Computed values

YNiInSi2 (yttrium nickel indium silicide) [I-4m2, tetragonal] | PBEsol | formation enthalpy: -0.43 eV per atom
BeZn3Se4 (beryllium zinc selenide) [Pm, monoclinic] | PBEsol (remark: without LO-TO splitting) | maximum zone-center phonon frequency (no LO-TO splitting): 479 1/cm
Ga3AlAs2Bi2 [Cmm2, orthorhombic], at the lattice parameters of Ga3AlAs2Sb2 | r²SCAN | mean nearest-neighbour (NN) spacing: 2.516 Å | average nearest-neighbor distance at the 4-coordinate Bi site: 2.650 Å
KZn2BO3Cl2 [R32], +1.5% biaxial strain in the (0001) plane | PBEsol | lowest optical phonon frequency at Γ (imaginary shown as negative): 46.25 1/cm
GeSi2 [I-4m2, tetragonal], -1.2% uniaxial deformation along [001] | GFN1-xTB (tight binding) | cell volume per atom: 22.7 Å3/atom
Ti-Ta-W-Al compound TiTaWAl [P4mm, tetragonal] | PBEsol | ρ(300 K): 45.0 μΩ-cm
Y6WO12 [R-3], +2.4% uniaxial strain along [0001] | PBEsol | cell volume per atom: 13.4 Å3/atom [measured: unstrained Y6WO12 (R-3): volume 13.45 Å³/atom (diffraction)]
YScS2 (yttrium scandium sulfide) [Cm, monoclinic] | LDA | calculated bandgap energy: 0.00 eV
SrCa3Te4 (strontium calcium telluride) [Cmmm, orthorhombic] | r²SCAN | cell volume per atom: 33.8 Å3/atom
rock-salt SrO [Fm-3m], -1.2% biaxial strain in the (110) plane | HSE06 | calculated bandgap energy: 4.72 eV [measured: unstrained SrO (Fm-3m): band gap 5.7 eV]
Ba-La-Au-Ga compound BaLaAuGa [F-43m, cubic] | PBEsol (remark: without LO-TO splitting) | maximum zone-center phonon frequency (no LO-TO splitting): 115 1/cm
Na3Ag2AuF6 [C2/m], -1.6% biaxial strain in the (001) plane | LDA | calculated bandgap energy: 1.82 eV
RbAgSe (rubidium silver selenide) [P4/nmm, tetragonal] | HSE06 | a-axis lattice constant: 4.656 Å | c: 7.929 Å | density: 5.261 g cm⁻³ | mean nearest-neighbour (NN) spacing: 3.034 Å | average distance between Rb and its 9 nearest neighbours: 3.526 Å
TaVTi4Ga2 [I4/mmm], -2% biaxial strain in the (001) plane | PBEsol | D(E) averaged from about 0.2 eV below to about 0.2 eV above EF: 1.171 states/eV per atom | spin polarization P close to the Fermi level: -0.32 % | maximum local spin moment: 0.739 Bohr magnetons | E_strained − E_unstrained: 2.600 meV/atom | ⟨σ∥⟩ (tension positive): -1.485 GPa
zinc molybdate [P2_1/c, monoclinic] | r²SCAN | CBM effective mass: 2.77 m0
Ti-Nb-Au compound TiNb2Au9 [P-3m1, trigonal] | r²SCAN (remark: doubtful: two programs disagree under PBEsol) | D(E) averaged from about 0.4 eV below to about 0.4 eV above EF: 0.852 states/eV per atom | maximum local spin moment: 1.819 Bohr magnetons